Simulation summary

MgCdGe$_{2}$P$_{4}$ (I$\bar{4}$, No. 82); LDA; mean electron effective mass 0.22 electron masses
zinc-blende InSb; r²SCAN; volume 35.2 Å³ per atom [measured: volume = 33.85 Å³/atom (diffraction)]
Mg$_{2}$TiAl (P4/mmm, No. 123); MACE-MPA-0 (machine-learned potential); elastic constant C44 67.01 GPa; Poisson's ratio (Hill average) 0.214
ScBiAs2O8 (Pnc2); evGW@r2SCAN; calculated band gap 6.29 eV
Mn2CoGe (F-43m); r2SCAN+rVV10 (remark: doubtful: the run may have ended in a false, metastable or unconverged electronic or spin state); net magnetic moment 2.20 μB per atom [measured: saturation moment per atom = 0.7475 μB (polycrystal, 5 K, SQUID)]
TiMo (Fd$\bar{3}$m, No. 227); LAK; volume 16.7 Å³ per atom
MgLa (P4/nmm, No. 129); PBEsol; density 4.678 g/cm³; mean distance to the nearest neighbour 3.277 Å; lattice constant a 3.542 Å; lattice constant c 9.237 Å; mean distance from the Mg site to its 12 nearest neighbours 3.365 Å
CrB-type ScSi (Cmcm, No. 63); SCAN; volume 18.0 Å³ per atom
Ti$_{2}$CrN (P$\bar{3}$m1, No. 164); PBEsol; density of states within about 0.4 eV of the Fermi level 0.810 states/eV per atom; shear modulus (Hill average) 68.85 GPa; Young's modulus (Hill average) 180.0 GPa; elastic constant C11 314.8 GPa; elastic constant C12 132.6 GPa; elastic constant C13 57.78 GPa
InAl$_{2}$GaBAs$_{5}$ (Cm, No. 8), (001) in-plane biaxial strain of +2%; HSE06; volume 22.3 Å³ per atom
Ca$_{2}$Rh$_{3}$Cd (R$\bar{3}$m, No. 166); HSE06; volume 19.0 Å³ per atom
HgZnO2 (C222); HLE16; calculated smallest direct gap 0.703 eV
Ca2Y4SO7 (R3m); r²SCAN; static dielectric constant 14.7
AgCuAl2Te4 (I-42m); PBE0; calculated band gap 2.14 eV
Cd$_{2}$SnS$_{4}$ (I$\bar{4}$2m, No. 121); PET-OMat-S (machine-learned potential); volume 27.8 Å³ per atom
AlIn$_{3}$S$_{4}$ (Pm$\bar{3}$m, No. 221); PET-OMat-S (machine-learned potential); volume 21.8 Å³ per atom